Calculated properties

Crystal & Symmetry & Case & Method & Remark & Volume [Å³ per atom] & experiment \\
\hline
Sr$_2$Sb$_3$AsP$_2$ & P1 & - & r2SCAN & - & 28.9 & - \\
TiAl$_2$MnO$_6$ & R3 & - & HISS & not the ground state & 9.4 & - \\
Ir$_7$Mn & I4/mmm & - & r2SCAN & - & 14.1 & - \\
Mo$_2$W$_3$ & Fmmm & - & LDA & - & 15.3 & - \\
NiCr$_3$ & Cmmm & - & SevenNet-0 (machine-learned potential) & doubtful: it relaxed to a cell whose proportions differ from the given one's by over 8% & 11.4 & - \\
IrFeMoGe & F$\bar{4}$3m & - & r2SCAN & not the ground state & 13.9 & - \\
dicalcium nitride & R$\bar{3}$m & - & vdW-DF3-opt2 & - & 23.2 & volume 24.02 Å³/atom (298 K, diffraction) \\
H$_4$MnO$_2$Cl$_2$ & C2/m & uniaxial strain ∥ [001]: +3% & r2SCAN & not the ground state & 13.0 & unstrained H4MnO2Cl2 (C2/m): volume 13.22 Å³/atom (diffraction) \\
MoWS$_4$ & Amm2 & - & LDA & - & 17.3 & - \\
SnBa$_2$Te$_3$ & C2/c & - & MACE-MPA-0 (machine-learned potential) & - & 41.3 & - \\
AlGa$_3$Co$_4$ & R$\bar{3}$m & under 6 GPa pressure & PET-MAD-S 1.6 (machine-learned potential) & - & 11.0 & - \\
rock-salt germanium monosulfide & Fm$\bar{3}$m & - & rev-vdW-DF2 & - & 19.8 & GeS (Pnma): volume 20.48 Å³/atom (diffraction) \\